Computed values

LiNaMoO4 (I-4) was studied in SevenNet-0 (machine-learned potential) (remark: without LO-TO splitting), where its top zone-centre optical mode equals 855 cm⁻¹.
Within HSE06+D3(BJ), Zr3Te5Se (R3) (remark: without LO-TO splitting) is found to have a top zone-centre optical mode of 245 cm⁻¹.
NiCu4 (I4/m) (-2.4% biaxial strain in the (001) plane) was studied in PBEsol (remark: without LO-TO splitting), where its top zone-centre optical mode equals 266 cm⁻¹.
chromium(III) phosphide (Cmcm) was studied in PBEsol (remark: without LO-TO splitting), where its top zone-centre optical mode equals 512 cm⁻¹.
Within r2SCAN, Ti4NiAg (Cmmm) (on the lattice of Ti4PdAg) (remark: without LO-TO splitting) is found to have a top zone-centre optical mode of 298 cm⁻¹.
Within r2SCAN, Ta4Nb4MnFe (Cmmm) (remark: without LO-TO splitting) is found to have a top zone-centre optical mode of 263 cm⁻¹.
BaPb2S3 (P-3m1) was studied in PBEsol (remark: without LO-TO splitting), where its top zone-centre optical mode equals 239 cm⁻¹.
α-cobalt metal (P63/mmc) was studied in r2SCAN (remark: without LO-TO splitting), where its top zone-centre optical mode equals 121 cm⁻¹.
GaY2Ag (Fm-3m) was studied in PBEsol (remark: without LO-TO splitting), where its top zone-centre optical mode equals 155 cm⁻¹.
Sc2SnC (R-3m) was studied in SevenNet-0 (machine-learned potential) (remark: without LO-TO splitting), where its top zone-centre optical mode equals 431 cm⁻¹.
In3IrAu2 (P4/mmm) was studied in MACE-MPA-0 (machine-learned potential) (remark: doubtful: it relaxed to a cell whose proportions differ from the given one's by over 8%; without LO-TO splitting), where its top zone-centre optical mode equals 147 cm⁻¹.
Within PET-OMat-S (machine-learned potential), HfZrCSb (P-6m2) (remark: without LO-TO splitting) is found to have a top zone-centre optical mode of 545 cm⁻¹.
Cs2SrF4 (I4/mmm) (biaxial ε∥ = -1%, (001) plane) was studied in PBEsol+D3(BJ) (remark: without LO-TO splitting), where its top zone-centre optical mode equals 463 cm⁻¹.
CuCdI3 (C2/m) was studied in r2SCAN+D3(BJ) (remark: without LO-TO splitting), where its top zone-centre optical mode equals 179 cm⁻¹.
plumbic oxide (I4/m) (-1.5% [110] uniaxial strain) was studied in HSE06 (remark: without LO-TO splitting), where its top zone-centre optical mode equals 659 cm⁻¹. In experiments on unstrained PbO2 (P42/mnm), the highest zone-centre phonon is 653 cm⁻¹ (Raman).
Within HSE06, Co2Al3 (P-3m1) (remark: without LO-TO splitting) is found to have a top zone-centre optical mode of 384 cm⁻¹.
Within r2SCAN, zincblende burnt lime (remark: without LO-TO splitting) is found to have a top zone-centre optical mode of 387 cm⁻¹. In the lab, CaO (Fm-3m) shows a highest zone-centre phonon of 295 cm⁻¹ (infrared dielectric response).
LiAgF2 (R-3m) was studied in PBEsol (remark: without LO-TO splitting), where its top zone-centre optical mode equals 485 cm⁻¹.
Ag3Sb11 (Cm) was studied in PET-OMat-S (machine-learned potential) (remark: without LO-TO splitting), where its top zone-centre optical mode equals 177 cm⁻¹.
Within PBEsol, ordered SrGaAlTe0.5S3.5 (Cm) (remark: without LO-TO splitting) is found to have a top zone-centre optical mode of 457 cm⁻¹.
Within HSE06, LaPdGa2Si (I4mm) (remark: without LO-TO splitting) is found to have a top zone-centre optical mode of 330 cm⁻¹.
Within PBE0-1/3, LaYTa2O8 (C2) (remark: without LO-TO splitting) is found to have a top zone-centre optical mode of 836 cm⁻¹.
Ti2PdZn (I4/mmm) was studied in PBEsol (remark: without LO-TO splitting), where its top zone-centre optical mode equals 291 cm⁻¹.
Within MACE-MPA-0 (machine-learned potential), MoRh2Al (I4/mmm) (remark: without LO-TO splitting) is found to have a top zone-centre optical mode of 240 cm⁻¹.
Within PET-MAD-S 1.6 (machine-learned potential), Sr2SeF2 (I4/mmm) (remark: without LO-TO splitting) is found to have a top zone-centre optical mode of 324 cm⁻¹.
Within vdW-DF2, RbBiSe2 (R-3m) (remark: without LO-TO splitting) is found to have a top zone-centre optical mode of 140 cm⁻¹.
NbRuSi (P-6m2) (biaxially strained by +3% in the (10-10) plane, cell otherwise fixed) was studied in HSE06 (remark: without LO-TO splitting), where its top zone-centre optical mode equals 343 cm⁻¹.
Within PET-OMat-S (machine-learned potential), TiMo4 (R-3m) (remark: without LO-TO splitting) is found to have a top zone-centre optical mode of 270 cm⁻¹.
Within r2SCAN, sodium zinc arsenate (I-4) (remark: without LO-TO splitting) is found to have a top zone-centre optical mode of 839 cm⁻¹.
Within r2SCAN, B3 beryllium monosulfide (biaxial ε∥ = -0.5%, (111) plane) (remark: without LO-TO splitting) is found to have a top zone-centre optical mode of 565 cm⁻¹.
Within PBEsol, Ca2RhNiGe2 (P-4m2) (remark: without LO-TO splitting) is found to have a top zone-centre optical mode of 245 cm⁻¹.
Within r2SCAN, Re3N (P-6m2) (remark: without LO-TO splitting) is found to have a top zone-centre optical mode of 527 cm⁻¹.